orthorhombic Sb$_2$O$_3$ (No. 45) / DFT-r2SCAN / atomic volume 17.4 Å³ per atom; vs observed: Sb2O3 (Fd-3m): volume 17.17 Å³/atom (diffraction)